DFT results

In experiments on TiSi2 (Fddd), the work function is 4 eV. DFT-LDA predicts that the (001) surface of C54 TiSi2 (Fddd) (4.2 Å film) has a work function φ of 4.21 eV.
DFT (PBE) predicts that the (11$\bar{2}$0) face of CuPt-ordered GaP$_{0.5}$As$_{0.5}$ (d$_{slab}$ = 4.0 Å) has a CBM depth below vacuum of 3.65 eV.
DFT (PBE) gives SnPb$_{3}$F$_{8}$ (No. 221) (remark: doubtful: it includes the strain energy of another functional's geometry) an alloy formation enthalpy from the Fm$\bar{3}$m parent compounds PbF$_{2}$ and SnF$_{2}$ of 0.494 meV atom⁻¹.
DFT (PBEsol) gives the (11$\bar{2}$0) face of Cs$_{2}$TiCl$_{3}$Br$_{3}$ (No. 160) (d$_{slab}$ = 11.1 Å) an ionization potential (IP) of 6.48 eV.
DFT (PBE) predicts that the (100) face of ordered W$_{0.5}$Mo$_{0.5}$Si$_{2}$ (No. 12) (d$_{slab}$ = 15.8 Å) has a computed electronic band gap of 0.00 eV.
DFT (PBE) predicts that the (010) face of ordered Ga$_{0.5}$Al$_{0.5}$N (No. 26) (d$_{slab}$ = 16.3 Å) has a computed electronic band gap of 2.35 eV.
HSE06@PBE predicts that Li2NbSbO6 (R3) has a computed widest gap in the density of states around E$_{F}$ of 4.462 eV and a computed energy gap between occupied and unoccupied states of 4.462 eV.
PET-MAD-S 1.6+D3(BJ) (machine-learned potential) gives Ga5As4Sb (R3m) a VRH shear modulus G of 38.56 GPa, an isotropic Young's modulus in the Voigt–Reuss–Hill (VRH) scheme of 95.83 GPa, an elastic stiffness c11 of 118.8 GPa, an elastic stiffness c12 of 36.01 GPa, an elastic stiffness c13 of 29.47 GPa and an elastic stiffness c33 of 131.4 GPa.
DFT (PBEsol) gives the (110) face of rutile magnesium fluoride (No. 136) (d$_{slab}$ = 16.4 Å) an ionization potential (IP) of 8.85 eV.
SevenNet-0 (machine-learned potential) gives the (010) face of Ti$_{2}$SO (No. 44) (d$_{slab}$ = 6.1 Å) a surface energy of 1.01 J/m².
Experimentally, KAu4Sn2 (I-4c2) has a volume of 22.86 Å³/atom (diffraction). PET-OMAD-S (machine-learned potential) gives KAu$_{4}$Sn$_{2}$ (No. 140) a volume of 22.9 Å³/atom.
DFT-LDA predicts that the (111) face of LaIn$_{3}$ (No. 221) (d$_{slab}$ = 5.4 Å) (remark: doubtful: it includes the strain energy of another functional's geometry) has a surface energy of 0.88 J/m².
PBE+D3(BJ) gives F$_\text{i}$ (q = 0) in t-selenium (supercell of 27 atoms) a maximum displacement of a host atom from its unrelaxed position of 0.371 Å.
PET-OMat-S (machine-learned potential) gives v$_\text{Ta}$ (q = 0) in ordered Ta$_{0.75}$Nb$_{0.25}$C (No. 221) (32-site supercell, all Δμ = 0 relative to the elemental phases) a defect formation enthalpy ΔH$_{f}$ of 3.76 eV.
DFT (PBE) gives the (100) face of Sr$_{2}$HfTiO$_{6}$ (No. 87) (d$_{slab}$ = 5.7 Å) a CBM depth below vacuum of 1.84 eV.
DFT (PBE) gives Se$_\text{As}$ in ordered AlP$_{0.75}$As$_{0.25}$ (No. 160) (1 in every 4 substituted) (remark: doubtful) a total spin moment per cell of 0.334 Bohr magnetons and a largest local magnetic moment (spin contribution) of 0.005 Bohr magnetons.
MACE-MPA-0 (machine-learned potential) predicts that v$_\text{Al}$ (q = 0) in nickel monoaluminide (NiAl) (No. 166) (biaxial ε$_{∥}$ = +1.6% in (0001) ({111} in cubic indices), 32 atoms/cell, Al-rich chemical potentials) has a defect formation enthalpy ΔH$_{f}$ of 1.83 eV.
DFT (PBEsol) predicts that the (11$\bar{2}$0) face of MoRu (No. 187) (d$_{slab}$ = 6.8 Å) has a mean nearest-neighbour distance of 2.580 Å, a slab thickness between the outermost nuclei of 5.291 Å and a min. internuclear distance of 2.552 Å.
PBE0@PBE predicts that the (0001) face of α-quartz beryllium fluoride (No. 152) (d$_{slab}$ = 12.2 Å) has an ionization potential (IP) of 11.95 eV.
DFT (PBE) gives Fe2CoPd (P4/mmm) a bulk modulus K of 173 GPa.
PBE+D3(BJ) gives an atomically thin sheet of ordered In$_{0.5}$Ga$_{0.5}$Se (No. 186) (thickness of 2 layers) a cleaving energy of 0.30 J/m².
PET-MAD-S 1.6 (machine-learned potential) predicts that Sc2InGaN4 (P21/m) has a volume of 11.2 Å³/atom.
DFT (PBEsol) predicts that a sheet of SnGeBiSb3Se8 has a mixing enthalpy ΔH$_{mix}$ with respect to SnGeBi$_{4}$Se$_{8}$ and SnGeSb$_{4}$Se$_{8}$ in the same 2D structure of 2.347 meV atom⁻¹.
MACE-MPA-0 (machine-learned potential) predicts that Ba$_{2}$CaPbGe$_{4}$O$_{12}$ (No. 139) has a formation enthalpy of -2.04 eV/atom.
DFT (PBE) gives Zr$_\text{Nb}$ (next to 2 As and 4 P) in TaNbAsP (No. 8) ((010) biaxial strain ε$_{∥}$ = -0.75% (ordered-cell indexing), 16.7% Zr) a density of states within about 0.4 eV of the Fermi energy of 0.287 states/eV per atom.
mBJ gives Ti substituting for Al in α-Al2O3 (R-3c) (1 in 16) a total spin moment per cell of 1 Bohr magnetons and a largest local magnetic moment (spin contribution) of 0.897 Bohr magnetons.
DFT (PBE) gives the (110) face of molybdenum monocarbide (MoC) (No. 216) (d$_{slab}$ = 8.2 Å) (remark: doubtful: it includes the strain energy of another functional's geometry) a surface energy of 1.82 J/m².
DFT (PBEsol) predicts that v$_\text{Ge}$ (q = 0) (site 1 of 3) in ordered Ge$_{0.375}$Si$_{0.625}$ (No. 6) (32-atom cell, Ge-rich growth conditions) (remark: doubtful: it includes the strain energy of another functional's geometry) has a defect formation enthalpy ΔH$_{f}$ of 3.39 eV.
Measurements on V2O5 (Pmmn) find a volume of 12.65 Å³/atom (diffraction). CHGNet 0.3.0 (machine-learned potential) gives shcherbinaite (vanadium pentoxide) a volume of 13.1 Å³/atom.
When LuN (Fm-3m) is measured, the formation enthalpy is -72.2 kcal/mol (NaCl type). PBE+D3(BJ) gives LuN (Fm-3m) a formation enthalpy of -2.07 eV/atom.
LAK predicts that the (001) surface of Li4NH (I41/a) (4.9 Å film) has an ionization potential (IP) of 2.58 eV.
PET-MAD-S 1.6 (machine-learned potential) gives Ba3Sr2Al9 (R3m) a bulk modulus K of 39 GPa.